First-principles data

When Sc6IrIn5 (Immm, No. 71) is calculated with r2SCAN meta-GGA, the volume per atom is 21.3 A^3/atom.
We ran r²SCAN+rVV10 on LiPb2InI6 (R3, No. 146) and found that its volume per atom is 40.4 A^3/atom.
We ran r2SCAN meta-GGA on PdCu5Zn2 (Pbam) and found that its volume per atom is 12.4 A^3/atom.
When Ag2TiV2Se6 (C2/m, No. 12) is calculated with r2SCAN meta-GGA, the volume per atom is 21.0 A^3/atom.
We ran r²SCAN+U on CsKNpCl6 (P-31c) and found that its volume per atom is 35.9 A^3/atom.
When Ca2Ni3Ga5 (Ibam, No. 72) is calculated with r2SCAN meta-GGA, the volume per atom is 16.7 A^3/atom.
When ZrRuRhIn (F-43m, No. 216) is calculated with r2SCAN meta-GGA, the volume per atom is 16.8 A^3/atom.
We ran r2SCAN meta-GGA on Rb3IrF7 (Cm, No. 8) and found that its volume per atom is 18.9 A^3/atom.
When WNi6Al (P4/mmm, No. 123) is calculated with r2SCAN meta-GGA, the volume per atom is 11.3 A^3/atom.
We ran r2SCAN meta-GGA on YSc2Ni2 (Cmc2_1, No. 36) and found that its volume per atom is 19.6 A^3/atom.
We ran r²SCAN+rVV10 on Sn(OH)Cl3·3H2O (P2_1/c, No. 14) and found that its volume per atom is 12.3 A^3/atom. When it is measured, the volume is 13.15 Å³/atom (diffraction).
When Ca5MnO6 (C2/m, No. 12) is calculated with r²SCAN+U, the volume per atom is 13.3 A^3/atom.
When NaPd3Sn2 (P6mm, No. 183) is calculated with r2SCAN meta-GGA, the volume per atom is 20.4 A^3/atom.
We ran r2SCAN meta-GGA on Na2CaUS4 (I-4m2, No. 119) and found that its volume per atom is 23.0 A^3/atom.
When CaAu2Zn10 (Fmmm) is calculated with r2SCAN meta-GGA, the volume per atom is 16.3 A^3/atom.
We ran r²SCAN+rVV10 on CoTe2I (P-1) and found that its volume per atom is 26.1 A^3/atom.
When Nb4CoNi (I422) is calculated with r2SCAN meta-GGA, the volume per atom is 15.5 A^3/atom.
When PbCeTeO6 (P-31c) is calculated with r2SCAN meta-GGA, the volume per atom is 15.8 A^3/atom.
When C10H8MnN14 (P-1, No. 2) is calculated with r²SCAN+rVV10, the volume per atom is 11.0 A^3/atom.
We ran r2SCAN meta-GGA on Ta4NiRh (I422, No. 97) and found that its volume per atom is 16.2 A^3/atom.
When NaYbCu2F8 (I422) is calculated with r²SCAN+U, the volume per atom is 12.0 A^3/atom.
We ran r2SCAN meta-GGA on AgGa5Al6 (C2/m) and found that its volume per atom is 16.5 A^3/atom.
We ran r2SCAN meta-GGA on ZrCoZnAl (F-43m) and found that its volume per atom is 15.0 A^3/atom.
We ran r2SCAN meta-GGA on ZrPd4Zn2In (P4/mmm, No. 123) and found that its volume per atom is 16.0 A^3/atom.